Calculated properties

| Formula | Space group | System | Method | Remark | Result | lab value |
|---|---|---|---|---|---|---|
| Zr3SiB | Cmcm | - | DFT-PBEsol | - | density of states within about 0.4 eV of the Fermi level 0.768 states/eV per atom | - |
| Sc2Rh4Ni2BC | P4/mmm | (1+1) SL | MS2 | doubtful: it includes the strain energy of another functional's geometry | energy of formation -0.5 eV per atom | - |
| CsRbCaMgSb2 | Pmm2 | 1 + 1 superlattice | DFT-PBEsol | - | mean electron mass 0.17 electron masses | - |
| In2H2SeS | P1 | 1 + 1 superlattice | rSCAN | - | mean electron mass 0.29 electron masses | - |
| tungsten tetraboride | Immm | - | rMGGAC | - | density of states within about 0.4 eV of the Fermi level 0.089 states/eV per atom | - |
| ZrWSe4 | R3m | (1+1) SL | r²SCAN+rVV10 | - | bulk modulus 44 GPa | - |
| Mo2AsP | Pmm2 | (1+1) SL | DFT-PBEsol | - | density of states within about 0.4 eV of the Fermi level 0.440 states/eV per atom; shear modulus (Hill average) 124.5 GPa; Young's modulus (Hill average) 313.5 GPa; Poisson's ratio (Hill average) 0.259; longitudinal speed of sound in a polycrystal 6.818 km/s; transverse speed of sound in a polycrystal 3.888 km/s | - |
| PtAlIn | P4/nmm | (1+1) SL | DFT-PBEsol | - | density of states within about 0.4 eV of the Fermi level 0.381 states/eV per atom; shear modulus (Hill average) 34.37 GPa; Young's modulus (Hill average) 94.24 GPa; Poisson's ratio (Hill average) 0.371; longitudinal speed of sound in a polycrystal 4.161 km/s; transverse speed of sound in a polycrystal 1.883 km/s | - |
| YLuH2ClI3 | P3m1 | (1+1) SL | DFT (LDA) | - | mean electron mass 0.79 electron masses | - |
| rutile GeO2 | P42/mnm | - | SCAN | - | volume 9 Å³ per atom | volume 9.23 Å³/atom (diffraction) |
| Cs3RbSn4Bi2Sb2 | Cm | (1+1) SL | MACE-MPA-0 (machine-learned potential) | - | elastic Debye temperature 121.8 K | - |
| Ti6MoFe | Pm-3 | - | DFT (LDA) | - | density of states within about 0.4 eV of the Fermi level 1.709 states/eV per atom | - |